Simulation summary

monoclinic Cr1 Rh1 Ta2 V2 (Cm)
functional: r2SCAN+rVV10
N(E) within ~0.4 eV of EF: 0.679 states/eV per atom
ΔE relative to the Amm2 configuration: 14.16 meV per atom

tetragonal Ag2 Cr1 Pd9 (P4/mmm), (001)-layered antiferromagnetic order
functional: PBEsol
remark: doubtful: the cell isn't fully relaxed
N(E) within ~0.4 eV of EF: 1.142 states/eV per atom
largest on-site spin moment: 2.531 μB
energy referenced to the state obtained from a ferromagnetic (FM) initial guess: 71.34 meV per Cr atom

SnGe4Se5 (C2/m), +0.5% uniaxial strain along [100]
functional: GAM
calculated Eg (direct): 0.212 eV

Ca2MgSi2Se7 (P-421m)
functional: LDA
calculated band gap: 2.1 eV

rhombohedral Al1 Sb1 Se1 Zn1 (R3m)
functional: PBEsol+U
remark: without LO-TO splitting
maximum zone-center phonon frequency (no LO-TO splitting): 346 cm-1

La2Au4Zn2AlGa (C222)
functional: HSE06
V/N: 21 Å^3/atom

rhombohedral Ag3 N1 O3 Se1 (R3c)
functional: HSE06
calculated band gap: 1.8 eV

rhombohedral Al2 Se4 Zn1 (R3̄m)
functional: DD-RSH-CAM
calculated band gap: 2.3 eV
experiment: Al2 Se4 Zn1 (I-4): band gap = 3.52 eV (13 K, optical energy gap)